Simulation summary

ordered Na0.5Li0.5Cl0.75Br0.25 (P4/mmm, #123) by DFT (r2SCAN) → orientationally averaged effective hole mass (harmonic average) 1.242 m_e, highest zone-center phonon frequency of the computed cell 234.4 cm-1
HfNi4Cu (F-43m, #216) by WC → DOS within ~0.2 eV of EF 0.645 states/eV per atom
ZrPtO4 (I41md, #109) by HSEsol → elastic stiffness constant C13 221.5 GPa, elastic stiffness constant C33 428.6 GPa, elastic stiffness constant C44 97.40 GPa, isotropic Poisson ratio (VRH) 0.344, isotropic aggregate VP 6.678 km s⁻¹, polycrystalline transverse sound velocity 3.255 km s⁻¹
Ti4TaWAl6 (C2/m, #12) by MACE-MPA-0 (machine-learned potential) → Hill-averaged shear modulus GH 62.69 GPa, VRH Young's modulus 165.4 GPa, highest zone-center phonon frequency of the computed cell 301.7 cm-1, ΔH_mix relative to Ti2TaAl3 (Cmmm) and Ti2WAl3 (Cmmm) 11.18 meV per atom, isotropic Poisson ratio (VRH) 0.319, isotropic aggregate VP 6.159 km s⁻¹
Mg2CdZn3Se6 (P3m1, #156) by DFT (r2SCAN) → volume 24.9 Å³ per atom
hcp Ni (P63/mmc) by DFT (PBEsol) → volume 10.4 Å³ per atom [experiment: Ni (Fm-3m): volume 10.94 Å³/atom (diffraction)]
IrCuAl2 (Cmme, #67) by DFT (PBEsol) → DOS within ~0.2 eV of EF 0.083 states/eV per atom
Nb2CuCS2 (P3m1, #156) by DFT (r2SCAN) (remark: without LO-TO splitting) → highest optical phonon frequency at Γ 614 cm-1
KGaS2 (I4/mcm) by HISS → computed energy band gap 4.60 eV
C6N6O3 (P63/m, #176) by DFT (r2SCAN) (remark: doubtful: it includes the strain energy of another functional's geometry) → ΔEf 0.05 eV atom⁻¹
Y2PtCd (Fm-3m, #225) by DFT (r2SCAN) → theoretical density 8.704 g cm⁻³, nearest-neighbor distance averaged over all atoms 3.110 Å, unit-cell parameter a 7.181 Å, ⟨d⟩ from the Cd site to its 8 NNs 3.110 Å
ScInS2 (R-3m, #166) by MS-PBEl → ΔEf -1.30 eV atom⁻¹
ordered W0.5Mo0.5Al (Pm, #6) by AM05 → DOS within ~0.2 eV of EF 0.499 states/eV per atom
AgTlSSe (I212121, #24) by PET-OMAD-S (machine-learned potential) → volume 26.6 Å³ per atom
Sr2Sc (I4/mmm, #139) by DFT (PBEsol) (remark: doubtful) → room-temperature resistivity 137.9 μΩ cm
La3Te2S (P-3m1, #164) by hybrid DFT (HSE06) → elastic stiffness constant C33 84.10 GPa, elastic stiffness constant C44 51.95 GPa, isotropic Poisson ratio (VRH) 0.313, isotropic aggregate VP 4.042 km s⁻¹, polycrystalline transverse sound velocity 2.108 km s⁻¹, Debye characteristic temperature from elastic data 224.5 K